{"compound": "VCo3", "space_group": "P6_3/mmc", "method": "HISS", "theoretical electronic band gap [eV]": 0.00}
{"compound": "L10 TiIr", "system": "+0.8% uniaxial strain along [110]", "observed": "unstrained TiIr (phase not stated): band gap 0 eV (a metal, no gap)", "method": "HSEsol", "theoretical electronic band gap [eV]": 0.00}
{"compound": "CsLiZnS2", "space_group": "I-4m2", "method": "PBEsol0", "theoretical electronic band gap [eV]": 4.48}
{"compound": "RhSnTe", "space_group": "P21/c", "system": "-1.5% biaxial strain in the (010) plane", "method": "HSE06 hybrid DFT", "theoretical electronic band gap [eV]": 0.50}
{"compound": "C18H10Se2", "space_group": "P2_1/c", "method": "GW (G₀W₀@r2SCAN)", "theoretical electronic band gap [eV]": 3.81}
{"compound": "TlNiInF6", "space_group": "P312", "method": "HSE06 hybrid DFT", "remark": "doubtful: the k-points may have missed a band edge, or a crossing of bands", "theoretical electronic band gap [eV]": 5.22}
{"compound": "ordered SnSe0.75S0.25", "space_group": "C2", "observed": "SnSe0.75S0.25 (alloy, Pnma): band gap 0.94 eV (300 K)", "method": "optB88-vdW", "theoretical electronic band gap [eV]": 0.00}
{"compound": "ilmenite-type MgGeO3", "system": "-1% uniaxial strain along [1-100]", "observed": "unstrained MgGeO3 (Pbca): optical gap 5.68 eV (polycrystal, 295 K, diffuse reflectance)", "method": "DD-RSH-CAM", "theoretical electronic band gap [eV]": 7.87}
{"compound": "Cd3HgZn4Se8", "space_group": "R3m", "method": "r2SCAN meta-GGA", "theoretical electronic band gap [eV]": 0.62}
{"compound": "Ti2Cu3", "space_group": "I4/mmm", "system": "+1% biaxial strain in the (001) plane", "method": "optB88-vdW", "theoretical electronic band gap [eV]": 0.00}
{"compound": "Au5Al", "space_group": "P4/mmm", "system": "+0.8% biaxial strain in the (001) plane", "method": "GGA-PBEsol", "theoretical electronic band gap [eV]": 0.00}
{"compound": "ZnO", "space_group": "P3m1", "system": "+2.4% uniaxial strain along [11-20], other dimensions held", "observed": "unstrained ZnO (adamantine, P63mc): band gap 3.3 eV (300 K)", "method": "LDA (VWN)", "theoretical electronic band gap [eV]": 0.62}
{"compound": "Hf3SiO", "space_group": "Cmcm", "method": "HSE06 hybrid DFT", "theoretical electronic band gap [eV]": 0.00}
{"compound": "Al5P2As3", "space_group": "Imm2", "method": "HSE06 hybrid DFT", "theoretical electronic band gap [eV]": 2.02}
{"compound": "BaSrPBr", "space_group": "R3m", "method": "SCAN", "theoretical electronic band gap [eV]": 1.70}
{"compound": "Cr4Mn3Ru", "space_group": "Pmmm", "method": "r2SCAN meta-GGA", "theoretical electronic band gap [eV]": 0.00}